Computed values

Crystal & Space group & System & Theory & Remark & Result & observed \\
\hline
Sc2SbSe(0 0 1) surface & Pnma & 13.4 Å thick film & GGA-PBEsol & - & near-Fermi-level density of states (DOS, window half-width ≈ 0.2 eV) 0.797 states/eV per atom & - \\
InSn2Sb(1 1 0) surface & I-42d & 9.3 Å thick film & r²SCAN & - & near-Fermi-level density of states (DOS, window half-width ≈ 0.2 eV) 0.171 states/eV per atom & - \\
Sr2PdAuIn4(0 1 0) surface & Amm2 & 11.4 Å thick film & r²SCAN & doubtful & near-Fermi-level density of states (DOS, window half-width ≈ 0.2 eV) 0.521 states/eV per atom & - \\
V8AlGe2(1 0 0) surface & C2/m & 10.8 Å thick film & HSE & - & near-Fermi-level density of states (DOS, window half-width ≈ 0.2 eV) 0.411 states/eV per atom & - \\
LaRuCoB2(1 0 0) surface & I-4m2 & 9.4 Å thick film & GGA-PBEsol & - & near-Fermi-level density of states (DOS, window half-width ≈ 0.2 eV) 0.523 states/eV per atom & - \\
Ta7Nb(1 0 0) surface & I4/mmm & 11.6 Å thick film & LDA & - & near-Fermi-level density of states (DOS, window half-width ≈ 0.2 eV) 1.390 states/eV per atom & - \\
TaNi2Al(1 1 0) surface & Fm-3m & 12.6 Å thick film & r2SCAN+rVV10 & - & near-Fermi-level density of states (DOS, window half-width ≈ 0.2 eV) 0.599 states/eV per atom & - \\
Ag9Cu & Pmmm & (110) surface, 6.9 Å film & LDA & doubtful & near-Fermi-level density of states (DOS, window half-width ≈ 0.2 eV) 0.249 states/eV per atom & - \\
PtZnIn & F-43m & - & r²SCAN & - & near-Fermi-level density of states (DOS, window half-width ≈ 0.2 eV) 0.382 states/eV per atom; mean Fermi speed 10.67 10⁵ m/s & - \\
Hf2ZrNbN4(11-20) surface & P-6m2 & 7.7 Å thick film & r²SCAN & - & near-Fermi-level density of states (DOS, window half-width ≈ 0.2 eV) 0.413 states/eV per atom & - \\
ruthenium monosulfide (RuS) & P4/nmm & - & r2SCAN+D3(BJ) & - & near-Fermi-level density of states (DOS, window half-width ≈ 0.2 eV) 0.293 states/eV per atom; mean Fermi speed 5.299 10⁵ m/s & - \\
La5CoAu2(0 1 0) surface & Pbam & 12.4 Å thick film & vdW-DF-cx & - & near-Fermi-level density of states (DOS, window half-width ≈ 0.2 eV) 0.957 states/eV per atom & - \\
ScAuSn & - & slab cut parallel to the (10-10) plane, ~8 Å thick, indexed on the ordered crystal's axes & r²SCAN & - & near-Fermi-level density of states (DOS, window half-width ≈ 0.2 eV) 0.588 states/eV per atom & - \\
PtHg(1 1 0) surface & P4/mmm & 16.8 Å thick film & WC & doubtful & near-Fermi-level density of states (DOS, window half-width ≈ 0.2 eV) 0.345 states/eV per atom & - \\
RuNi2Ga3 & P4/mmm & - & BEEF-vdW & - & near-Fermi-level density of states (DOS, window half-width ≈ 0.2 eV) 0.385 states/eV per atom & - \\
MoIr5(0 1 0) surface & C2/m & 3.8 Å thick film & HSE & - & near-Fermi-level density of states (DOS, window half-width ≈ 0.2 eV) 1.026 states/eV per atom & - \\
Rh4NiZn & C2/m & - & r2SCAN+rVV10 & - & near-Fermi-level density of states (DOS, window half-width ≈ 0.2 eV) 1.357 states/eV per atom & - \\
CeAl & Cmcm & - & MVS & - & near-Fermi-level density of states (DOS, window half-width ≈ 0.2 eV) 1.663 states/eV per atom; spin polarization near E_F 64.22 %; highest spin moment of any atom 0.879 μ_B & ordered moment 1.72 μB (for Ce, by neutron scattering, on a polycrystal) \\
UAs & Pm-3m & - & HSE & - & near-Fermi-level density of states (DOS, window half-width ≈ 0.2 eV) 0.484 states/eV per atom; spin polarization near E_F 71.55 %; highest spin moment of any atom 2.432 μ_B & UAs (Fm-3m): ordered moment 2.25 μB (for U, low-temperature ordered state) \\
Y3Au2Zn & - & slab cut parallel to the (110) plane, around 13 Å in thickness & HISS & - & near-Fermi-level density of states (DOS, window half-width ≈ 0.2 eV) 0.519 states/eV per atom & - \\
TaNbAgS4 & P3m1 & - & LDA & - & near-Fermi-level density of states (DOS, window half-width ≈ 0.2 eV) 0.423 states/eV per atom & - \\
Au2Ga5(0 0 1) surface & C2/c & 12.3 Å thick film & r²SCAN & - & near-Fermi-level density of states (DOS, window half-width ≈ 0.2 eV) 0.318 states/eV per atom & - \\
KGa(0 1 0) surface & Pnma & 8.9 Å thick film & GGA-PBEsol & doubtful & near-Fermi-level density of states (DOS, window half-width ≈ 0.2 eV) 0.560 states/eV per atom & - \\
iron arsenide (FeAs) & - & slab cut parallel to the (001) plane, around 9 Å in thickness & HSE & not the ground state & near-Fermi-level density of states (DOS, window half-width ≈ 0.2 eV) 0.197 states/eV per atom; spin polarization near E_F 56.58 %; highest spin moment of any atom 2.885 μ_B & - \\